1. Ba2IrPdI in #187: r2SCAN+rVV10 volume 32 Å³/atom
2. Mg2SbI in #166: r2SCAN+rVV10 volume 30 Å³/atom
3. LiPd4InSi in #123: DFT (PBEsol) volume 15 Å³/atom
4. YH3 in #194: r2SCAN meta-GGA volume 10 Å³/atom [observed: YH3 (P-3c1): volume = 9.57 Å³/atom (diffraction)]
5. Re3B2C in #156: r2SCAN meta-GGA volume 10 Å³/atom
6. zinc-blende LiI in F-43m: r2SCAN+rVV10 volume 32 Å³/atom [observed: LiI (Fm-3m): volume = 27.00 Å³/atom (diffraction)]
7. KLiNiF6 in F-43m: r2SCAN+U volume 13 Å³/atom
8. LaCoC2 in Amm2: r2SCAN+rVV10 volume 13 Å³/atom